Simulation summary

At the r2SCAN meta-GGA level, hexagonal radium sulphide [P6₃/mmc] shows a V/N of 35.6 Å³ per atom. At the PET-MAD-S 1.6 (machine-learned potential) level, monoclinic Al₂In₃SbTe₆ [C2/m] shows a lowest Γ-point phonon frequency excluding acoustic modes (imaginary reported as negative) of 45.69 cm-1. According to DFT-LDA, SrTa2O6 [P-31m] (remark: doubtful: it includes the strain energy of another functional's geometry) has an energy per atom referenced to the P4/mmm structure of 37.04 meV atom⁻¹. At the r2SCAN+D3(BJ) level, Cu [Fm-3m] (+1% biaxial strain in the (110) plane) shows a N(E) within ~0.2 eV of E_F of 0.283 states/eV per atom, a mean carrier speed at the Fermi energy of 11.44 10⁵ m/s, an intraband plasma frequency ω_p (isotropic average) of 9.312 eV, a mean ρ_0 × λ over crystal directions of 6.525 10⁻¹⁶ Ω m², a strain energy per atom of 2.307 meV atom⁻¹ and a direction-averaged in-plane stress σ_ip (positive for tension) of 3.101 GPa. In experiments on unstrained Cu (Fm-3m), the plasma energy is 8.76 eV (Drude fit to optical data). According to r2SCAN meta-GGA, orthorhombic CHfN₃Ta₃ [Amm2] has a theoretical band gap of 0.00 eV. At the DFT (PBEsol) level, WPdNi2Ge2 [P4mm] shows an elastic tensor component C33 of 327.1 GPa, an elastic tensor component C44 of 52.20 GPa, a Poisson's ratio (Hill) of 0.369, a longitudinal sound velocity v_l (polycrystalline) of 5.022 km s⁻¹, a transverse acoustic velocity v_T in polycrystalline form of 2.287 km s⁻¹ and a Debye temperature from elastic constants of 323.3 K. According to evGW@r2SCAN, Cu2GaScTe4 [I-4] has a theoretical smallest direct gap of 1.886 eV. At the vdW-DF2 level, tetragonal HfTi₃Zn₄ [I4/mmm] shows a N(E) within ~0.4 eV of E_F of 0.966 states/eV per atom. According to HSE06 hybrid DFT, NbCu2 [I4/mmm] has a lowest Γ-point phonon frequency excluding acoustic modes (imaginary reported as negative) of 151.8 cm-1. According to r2SCAN meta-GGA, tetragonal Cu₂GeMgSe₄ [I4̄] has a formation energy from the elements of -0.57 eV/atom. At the DFT (PBEsol) level, Tl2PbICl3 [Cm] shows a V/N of 37.4 Å³ per atom. According to MS2, orthorhombic Al₃TaTi₂ [Cmmm] (remark: doubtful: it includes the strain energy of another functional's geometry) has a formation energy from the elements of -0.36 eV/atom. According to r2SCAN+rVV10, Ni3Se5O [R3] has a B_0 of 56 GPa. At the PBEsol+DMFT level, AlB2-type titanium diboride [P6/mmm] (ε = -2.25% along [112̄0], all other strain components zero) shows a largest persistent d-electron local moment in the paramagnet of 0.058 μB, a largest unscreened (instantaneous) d-shell local moment of 1.553 μB and an effective mass enhancement of 1.084. According to vdW-DF-C09, AgSc2AsSe2 [I-4m2] (remark: without LO-TO splitting) has a highest optical phonon frequency at Γ of 276 cm-1. At the DFT (PBEsol) level, tetragonal Co₂GaY₃ [P4/mmm] (remark: doubtful) shows a spin polarization ratio near the Fermi energy of 12.42 %. At the r2SCAN meta-GGA level, cubic gold [Fm3̄m] (under uniaxial strain of +1.5% in the [001] direction) (remark: doubtful: the k-mesh, or the interpolation on it, may be too coarse) shows a V/N of 17.5 Å³ per atom. Experiment gives unstrained Au (Fm-3m) a volume of 16.88 Å³/atom (293 K, diffraction). At the MACE-MPA-0 (machine-learned potential) level, cubic GeMnRhTi [F4̄3m] (-0.8% (001) biaxial strain) (remark: without LO-TO splitting) shows a highest optical phonon frequency at Γ of 248 cm-1. At the Stillinger-Weber (force field) level, rhombohedral Cd₃HgS₂Se₂ [R3m] (+2% (101̄0) biaxial strain) shows a lowest Γ-point phonon frequency excluding acoustic modes (imaginary reported as negative) of 45.56 cm-1. At the r2SCAN+D4 level, Ga4Se5S [Cm] shows a V/N of 26.4 Å³ per atom. According to DFT (PBEsol), tetragonal C₃Ge₂Sn₅ [I4̄m2] has a theoretical band gap of 0.00 eV. According to HSE12s, cubic OSc₃Y [Pm3̄m] (at a pressure of 0.5 GPa) has a V/N of 20.2 Å³ per atom. According to MS-PBEl, cubic InLaSrZn [F4̄3m] has a N(E) within ~0.2 eV of E_F of 0.602 states/eV per atom and a mean carrier speed at the Fermi energy of 3.664 10⁵ m/s. At the DD-r2SCANH level, MgZnO2 [P-3m1] shows a theoretical smallest direct gap of 4.833 eV. Experimentally, MgZnO2 (alloy, P63mc) has a band gap of 4.5 eV (film).